Computed values

1. Mg2YSbO6 [R-3, No. 148]: DFT (r2SCAN) cell volume per atom 12.5 A^3/atom
2. Ga2Al2P3As [P3m1], on the lattice of Ga2Al2P3Sb: DFT (PBEsol) lowest zone-center optical phonon frequency (negative if imaginary) 57.13 1/cm
3. AlS [Fmm2]: DD-r2SCANH computed band gap E_g 2.86 eV
4. SrMgPd2Zn [I-4m2, No. 119]: DFT (r2SCAN) unit-cell parameter a 4.238 Å, lattice parameter c 11.55 Å, density 6.244 g/cc, avg. NN distance r_NN 2.751 Å
5. ordered HgSn0.5Ge0.5As2 [I-42m, No. 121]: AM05 E_form 0.03 eV atom⁻¹
6. InBF4 [I-42m, No. 121]: DFT (PBEsol) lowest zone-center optical phonon frequency (negative if imaginary) 30.63 1/cm
7. PdCu3 [P63/mmc]: mBEEF cell volume per atom 12.3 A^3/atom [lab value: PdCu3 (P4/mmm): volume 12.50 Å³/atom (diffraction)]
8. Y3Ru2In [P4/mmm], +1% biaxial strain in the (110) plane: SevenNet-l3i5 (machine-learned potential) cell volume per atom 22.8 A^3/atom
9. Na3Ti2CoO6 [C2/m, No. 12]: SevenNet-0 (machine-learned potential) v_t (polycrystal) 3.323 km s⁻¹, Debye temperature from elastic wave velocities 499.8 K
10. La3MnSb [P4mm, No. 99]: HISS cell volume per atom 28.7 A^3/atom
11. CsICl2 [P63/mmc, No. 194], cell parameters taken from RbICl2: DFT (PBEsol) computed band gap E_g 2.31 eV
12. Mg3Ca [Pm-3m, No. 221], cell parameters taken from Mg3Y: HSEsol (remark: doubtful) mean Fermi speed 8.206 10⁵ m/s
13. In3AlP4 [Pm]: r2SCAN+SOC cell volume per atom 24.3 A^3/atom
14. Ta4Nb3 [I4/mmm]: DFT (PBEsol) density of states within about 0.2 eV of the Fermi energy 1.445 states/eV per atom
15. PbSn5Se6 [C2/m, No. 12], +3.6% shear deformation between [001] and [010]: SOGGA11 total energy per atom referenced to zero strain 4.003 meV per atom, shearing stress (τ) 1.359 GPa
16. hcp Co [P63/mmc], +2% uniaxial strain along [1-100], other dimensions held: DFT (r2SCAN) (remark: doubtful: the result may have an error that comes from the set-up or the analysis) lowest zone-center optical phonon frequency (negative if imaginary) -294.4 1/cm
17. MgTi2Au3 [P4/mmm, No. 123]: hybrid DFT (HSE06) net magnetic moment μ 0.35 μB/atom
18. HfIr2Cu [P4/mmm, No. 123]: RPA@PBEsol (remark: doubtful: it includes the strain energy of another functional's geometry) E_form -0.59 eV atom⁻¹
19. Ca2Ga3Al [Cm]: hybrid DFT (HSE06) density of states within about 0.2 eV of the Fermi energy 0.273 states/eV per atom
20. WMoAgAl9 [P312, No. 149]: MACE-MPA-0 (machine-learned potential) cell volume per atom 15.3 A^3/atom
21. rhombohedral ZnIn2S4 [R3m], +1.5% biaxial strain in the (0001) plane: r2SCAN+D3(BJ) (remark: without LO-TO splitting) maximum zone-center phonon frequency (no LO-TO splitting) 368 1/cm
22. ordered CdGeP1.5Sb0.5 [C2, No. 5]: DFT (r2SCAN) lowest zone-center optical phonon frequency (negative if imaginary) 54.10 1/cm
23. CsBaSbBr6 [P312, No. 149]: DFT (r2SCAN) E_form -1.70 eV atom⁻¹
24. Li2HgCl3I [P1, No. 1]: rev-vdW-DF2 (remark: doubtful) hole conductivity effective mass (directional harmonic mean) 2.279 m_0
25. MoSi2C3 [Imm2]: LAK density of states within about 0.2 eV of the Fermi energy 0.302 states/eV per atom
26. La3Zn2 [Immm]: DFT (PBEsol) cell volume per atom 26.8 A^3/atom
27. MgTaAu2 [P4/mmm, No. 123]: DFT (r2SCAN) E_form -0.27 eV atom⁻¹
28. Cr2Co [Fd-3m, No. 227], ε_biax = -1.5% in the (111) plane, all other strains zero: DFT (r2SCAN) computed band gap E_g 0.00 eV
29. TiW3 [P4/mmm, No. 123]: OFR2 density of states within about 0.2 eV of the Fermi energy 0.903 states/eV per atom, mean Fermi speed 4.904 10⁵ m/s
30. Zr2N2Te [P63/mmc, No. 194], P = 10 GPa: hybrid DFT (HSE06) lowest zone-center optical phonon frequency (negative if imaginary) 81.83 1/cm
31. Au2Ca2BiSb [P-4m2, No. 115]: vdW-DF-cx density of states within about 0.4 eV of the Fermi energy 0.102 states/eV per atom, mixing enthalpy with respect to F-43m AuCaBi and F-43m AuCaSb 2.167 meV per atom
32. Ta2WMoP4 [P-6m2]: RPA@r2SCAN E_form -0.75 eV atom⁻¹